Calculated properties

Q: What does RPBE+D3 give for rhombohedral Sb₂Te₂S (R3m)?
A: The atomic volume is 30 Å3/atom.

Task: estimate the SevenNet-0 (machine-learned potential) result for zinc-blende ZnSe (F-43m) (-1% biaxial strain in the (111) plane).
Answer: atomic volume 23 Å3/atom
As measured, unstrained ZnSe (F-43m) has a volume of 22.55 Å³/atom (diffraction).

Task: estimate the RPBE result for cubic TaSi (Fm3̄m).
Answer: D(E) averaged from about 0.2 eV below to about 0.2 eV above E_F 0.596 states/eV per atom and average Fermi velocity 6.397 10⁵ m/s

Task: estimate the HSE06 hybrid DFT result for La2LuTaO7 (Cmmm).
Answer: calculated VBM–CBM gap 4.4 eV

Task: estimate the DFT (PBEsol) result for monoclinic TiZr₂HfO₈ (P2/m) (biaxial ε_∥ = +1%, (001) plane).
Answer: calculated VBM–CBM gap 2.3 eV

Q: What does GW (G0W0@PBEsol) give for orthorhombic TiSrO₃ (Amm2) (biaxial ε_∥ = -2%, (010) plane)?
A: The calculated VBM–CBM gap is 3.6 eV.
Experimentally, unstrained TiSrO3 (perovskite) has a band gap of 3.2 eV (indirect, approximate).

Q: What does PET-OMAD-S (machine-learned potential) give for wurtzite AlN (P63mc) (remark: without LO-TO splitting)?
A: The highest Γ-point phonon frequency is 712 cm⁻¹.
In the lab, AlN (F-43m) shows a highest zone-centre phonon of 646 cm⁻¹ (film, infrared spectroscopic ellipsometry).

Q: What does PBE+D3(BJ) give for trigonal W₂S₃Se (P3m1) (biaxial ε_∥ = +1%, (0001) plane)?
A: The lowest zone-centre optic mode frequency (negative when imaginary) is 27.85 cm⁻¹.

Q: What does DFT-LDA give for trigonal SnZrS₄ (P3m1)?
A: The atomic volume is 21 Å3/atom.

Q: What does DFT (PBEsol) give for orthorhombic Ti₂PbCaO₆ (Pmm2) (-0.75% [010] uniaxial strain)?
A: The atomic volume is 13 Å3/atom.

Q: What does RPBE give for monoclinic SnInAg (Cm)?
A: The D(E) averaged from about 0.2 eV below to about 0.2 eV above E_F is 0.432 states/eV per atom.

Task: estimate the optB88-vdW result for trigonal AlSc₂InN₄ (P3m1).
Answer: atomic volume 14 Å3/atom

Q: What does DFT (PBEsol) give for Zr5HfCN5 (P3m1) (+1.5% uniaxial strain along [1-100])?
A: The average lateral strain is -0.391 %.

Task: estimate the DFT (PBEsol) result for ScAlN2 (P-3m1) (+0.75% biaxial strain in the (0001) plane) (remark: without LO-TO splitting).
Answer: highest Γ-point phonon frequency 737 cm⁻¹

Task: estimate the DFT (PBE) result for wurtzite ZnS (P63mc).
Answer: calculated VBM–CBM gap 2.1 eV
In experiments on it, the band gap is 3.91 eV (2H, 2 K, gap at Gamma).

Q: What does DFT (PBEsol) give for trigonal Al₂ScIn₃N₆ (P31m)?
A: The density is 5.414 g/cc, the average nearest-neighbor distance is 1.984 angstrom, the a is 5.863 angstrom, the c is 5.433 angstrom and the Sc-site bond length averaged over the 4 nearest neighbours is 2.143 angstrom.

Q: What does r2SCAN meta-GGA give for a sheet of As2Se3?
A: The E_vac − E_VBM is 5.4 eV.

Q: What does LAK give for Ba2FeTaO6 (P4/mmm) (+3% shear strain between [001] and [110])?
A: The D(E) averaged from about 0.2 eV below to about 0.2 eV above E_F is 0.089 states/eV per atom, the spin polarization P close to the Fermi level is -42.61 % and the maximum site-projected spin moment is 4.100 μ_B.

Q: What does PET-OMat-S (machine-learned potential) give for trigonal Ta₂ZrN₃ (P3̄m1)?
A: The atomic volume is 11 Å3/atom.

Task: estimate the vdW-DF-C09 result for tetragonal SnZrSr₂O₆ (P4/m).
Answer: effective mass of electrons 0.43 m₀

Task: estimate the DFT (PBE) result for hexagonal MoHfN₂ (P6̄m2) (biaxial ε_∥ = +2.4%, (112̄0) plane) (remark: doubtful).
Answer: elastic strain energy 24.24 meV per atom

Task: estimate the DFT (PBEsol) result for monoclinic AuRbBr₄ (P2₁/c).
Answer: lowest zone-centre optic mode frequency (negative when imaginary) 19.39 cm⁻¹, mean high-frequency relative permittivity 4.511 and static refractive index n(0) averaged over directions 2.124
In experiments on AuRbBr4 (phase not stated), the refractive index is 2.16 (at 589 nm, greatest principal value).

Task: estimate the GW (G0W0@PBEsol) result for wurtzite BeO (P63mc).
Answer: calculated E_g^dir 10.14 eV
In experiments on it, the band gap is 10.6 eV.

Task: estimate the DFT (PBEsol) result for a sheet of NbAsBr.
Answer: average nearest-neighbor distance 2.592 angstrom, height difference Δz between the highest and lowest atoms 3.391 angstrom, a 3.451 angstrom and Nb-site bond length averaged over the 6 nearest neighbours 2.618 angstrom

Q: What does DFT (PBE) give for L12 Zn₃Nb?
A: The bulk modulus B is 139 GPa.

Q: What does GFN1-xTB (tight binding) give for rhombohedral Ge₃Si₂ (R3m) (biaxial ε_∥ = +3%, (100) plane)?
A: The elastic strain energy is 18.36 meV per atom and the direction-averaged in-plane stress σ_ip (positive for tension) is 3.942 GPa.

Task: estimate the CHGNet 0.3.0 (machine-learned potential) result for tetragonal Pd₂LaSi₂ (I4/mmm) (biaxial ε_∥ = +1.5%, (001) plane).
Answer: atomic volume 19 Å3/atom

Task: estimate the PBE+D3(BJ) result for rhombohedral BiCd₂Cl (R3m).
Answer: formation energy from the elements -0.2 eV/atom

Task: estimate the DFT (PBEsol) result for trigonal Sn₃SeTe₂ (P3̄m1) (biaxial ε_∥ = -2.25%, (0001) plane) (remark: without LO-TO splitting).
Answer: highest Γ-point phonon frequency 146 cm⁻¹

Q: What does DFT (PBEsol) give for rhombohedral double perovskite TaBiBa₂O₆ (biaxial ε_∥ = +1%, (0001) plane) (remark: doubtful)?
A: The direction-averaged hole mass m_h (harmonic mean) is 0.431 m₀.

Task: estimate the DFT (PBE) result for chalcopyrite InLiTe₂ (biaxial ε_∥ = +1.5%, (001) plane).
Answer: atomic volume 34 Å3/atom

Task: estimate the DFT (PBE) result for tetragonal PbHg₂P₂ (P4̄m2) (at p = 6 GPa).
Answer: a 3.783 angstrom, c 7.716 angstrom, density 10.08 g/cc, average nearest-neighbor distance 2.753 angstrom, shortest bond length from Hg to its first coordination sphere 2.700 angstrom and longest Hg bond length in the first coordination shell 2.778 angstrom